DFT (PBEsol) run on AgGa2Nb (space group P4/mmm), Ge substitutional on Ga (GeGa), 1 in 16 finished: substitution energy = 0.41 eV
SOGGA run on AuCaLaPd, (110) thin film, about 10 Å thick finished: work function φ = 2.72 eV
HSE06 hybrid DFT run on H4Na2Pd(100) (space group I4/mmm), 13.1 Å film finished: calculated lowest direct band-gap energy E_dir = 3.457 eV
r²SCAN+D3(BJ)-ATM run on Ca2RhIn8 (space group P4/mmm), neutral Ca vacancy, 33-atom cell finished: average DOS within approximately ±0.4 eV of the Fermi level = 0.384 states/eV per atom
PBEsol+DMFT run on AlC2Mn4Sn(11-20) (space group P-6m2), 7.3 Å film (remark: not the ground state) finished: largest long-lived d-shell local moment in the paramagnetic state = 2.692 μB, largest instantaneous d-shell magnetic moment = 3.054 μB
r2SCAN meta-GGA run on Ga7Te10 (space group R32), neutral Ga vacancy (site 3 of 3), 34-atom cell, Ga-rich finished: formation energy E_f = 1.97 eV
MS1 run on CdI2-type NiO2, Cd substitutional on Ni (CdNi), 11.1% Cd finished: total magnetic moment per cell = 2 μB, highest spin magnetic moment among all atomic sites = 0.274 μB
DFT (PBEsol) run on La2MgO6Rh(010) (space group P2_1/c), 8.4 Å film finished: work function φ = 5.04 eV
r²SCAN+D3(BJ) run on monoclinic As2Se3 (space group P21/c) finished: unit-cell edge length a = 4.336 Å, lattice constant b = 9.999 Å, lattice parameter c = 12.79 Å [measured: a = 4.3, b = 9.94, c = 12.906 Å (X-ray diffraction, on the paper's own axes)]
MS-PBEl run on IrMgZn2 (space group I4/mmm) (remark: doubtful: it includes the strain energy of another functional's geometry) finished: enthalpy of formation = -0.27 eV/atom
HSE06 hybrid DFT run on VHfNbC3 (space group P3m1), (11-20) surface, 4.7 Å film (remark: doubtful: it includes the strain energy of another functional's geometry) finished: specific surface energy = 3.52 J/m^2
r2SCAN meta-GGA run on Cu6MnO8 (space group I4/mmm), Bi substitutional on Cu (BiCu), 1 in 12 finished: substitution energy = 0.08 eV
PET-MAD-S 1.6 (machine-learned potential) run on Al4GePt (space group P4/mmm) finished: bulk elastic modulus = 97 GPa
DFT-LDA run on Br2Cl4Rb2Zr (space group I4/m) (remark: doubtful) finished: directionally averaged hole effective mass (harmonic mean) = 2.224 m_e
r2SCAN meta-GGA run on AgPt9V2 (space group P4/mmm), neutral Pt vacancy (Vac_Pt) (site 2 of 4), 24-atom cell finished: average DOS within approximately ±0.4 eV of the Fermi level = 0.839 states/eV per atom, spin polarization P close to the Fermi level = 29.40 %, total magnetic moment per cell = 4.071 μB, highest spin magnetic moment among all atomic sites = 1.419 μB
MACE-MPA-0 (machine-learned potential) run on AgCuO2(001) (space group P2_1/c), 7.2 Å film finished: specific surface energy = 0.68 J/m^2
SCAN+rVV10 run on As10BaGe7P2 (space group P-1) (remark: doubtful: it includes the strain energy of another functional's geometry) finished: alloy formation enthalpy from the R-3 parent compounds BaGe7P12 and BaGe7As12 = 5.420 meV per atom
r2SCAN meta-GGA run on Cu3Sn (space group P6_3/mmc), Re substitutional on Cu (ReCu), 1 in 18 finished: average DOS within approximately ±0.4 eV of the Fermi level = 0.340 states/eV per atom
HSE06 hybrid DFT run on O4Ti3 (space group I4/mmm), S substitutional on O (SO) (4-fold site), 1 in 20 finished: substitution energy = 4.06 eV
optB88-vdW run on Ti5Ru4Rh (space group P4/mmm), (110) surface, 6.5 Å film finished: average DOS within approximately ±0.2 eV of the Fermi level = 0.776 states/eV per atom
r2SCAN meta-GGA run on PbTe2(100) (space group I4/mcm), 10.3 Å film finished: electron affinity χ = 4.73 eV
r2SCAN meta-GGA run on Mg2Pd5Ag5 (space group C2/m) finished: enthalpy of formation = -0.27 eV/atom
DFT (PBEsol) run on InGaAl2O6 (space group C2/c) finished: bulk elastic modulus = 116 GPa
HSE06 hybrid DFT run on LaSn6V6 (space group P6/mmm), Ge substitutional on Sn (Ge_Sn) (site 1 of 3), 1 in 18 finished: average DOS within approximately ±0.4 eV of the Fermi level = 0.385 states/eV per atom
HSE06 hybrid DFT run on Sr5Pd2Sn (space group Fmmm), neutral Sn-on-Pd antisite, 32-atom cell, from the pure elements (remark: doubtful: it includes the strain energy of another functional's geometry) finished: formation energy E_f = -0.04 eV
r2SCAN meta-GGA run on AlHfMn4 (space group F-43m), Zn substitutional on Mn (ZnMn), 1 in 16 (remark: doubtful: two programs disagree under PBEsol) finished: total magnetic moment per cell = 47.29 μB
DFT (PBEsol) run on Ag2Au3Sn (space group C2) finished: reflectivity R(λ = 589 nm) = 73.23 %, refractive index at a wavelength of 589 nm = 1.600, extinction coefficient κ (λ = 193 nm) = 1.652
HSE06 hybrid DFT run on NaS2Tb (space group R-3m) (remark: doubtful) finished: calculated widest band gap in the vicinity of the Fermi level = 3.000 eV
HSE06 hybrid DFT run on Cu2PdY4Zn, (11-20) thin film, about 7 Å thick ({110} on the underlying cubic axes), with Au for the outermost Cu finished: work function φ = 3.42 eV
PET-OMat-S (machine-learned potential) run on C1b MnRhSb, In substitutional on Sb (InSb), 1 in 8 finished: substitution energy = 0.81 eV
r2SCAN meta-GGA run on Cr3Mo5N8 (space group Pmm2), neutral Mo vacancy (VMo) (site 4 of 4), 32-atom cell finished: average DOS within approximately ±0.4 eV of the Fermi level = 0.338 states/eV per atom, spin polarization P close to the Fermi level = 26.63 %, total magnetic moment per cell = 9.698 μB, highest spin magnetic moment among all atomic sites = 2.411 μB
BEEF-vdW run on Bi3S4Sb3Te5 (space group P1), freestanding sheet, 1 layer (remark: doubtful) finished: IP = 5.42 eV